monoclinic Cd₆S₂SeTe₃ (#8), -2% (001) biaxial strain
functional: Stillinger-Weber (force field)
atomic volume: 28.9 Å3/atom

orthorhombic Sc₂ZrAs₂Se₂ (#47), +3% (010) biaxial strain
functional: DFT (PBEsol)
atomic volume: 23.0 Å3/atom

YGaAlN3 (Imm2), +1.6% biaxial strain in the (001) plane
functional: DFT (PBEsol)
atomic volume: 11.1 Å3/atom

rhombohedral SrAl₂SnO₆ (#155)
functional: SevenNet-l3i5 (machine-learned potential)
atomic volume: 10.7 Å3/atom

rock-salt ZnSe
functional: DFT-LDA
atomic volume: 17.6 Å3/atom
experimental value: ZnSe (F-43m): volume = 22.55 Å³/atom (diffraction)

beta-Sn (#141)
functional: MACE-MPA-0 (machine-learned potential)
atomic volume: 28.4 Å3/atom
experimental value: volume = 27.06 Å³/atom (298 K, diffraction)

Sn2SiC (R3m), at 6 GPa
functional: r²SCAN+rVV10
atomic volume: 18.5 Å3/atom

cubic Si₇C (#215), +1% [001] uniaxial strain
functional: DFT (PBE)
atomic volume: 17.7 Å3/atom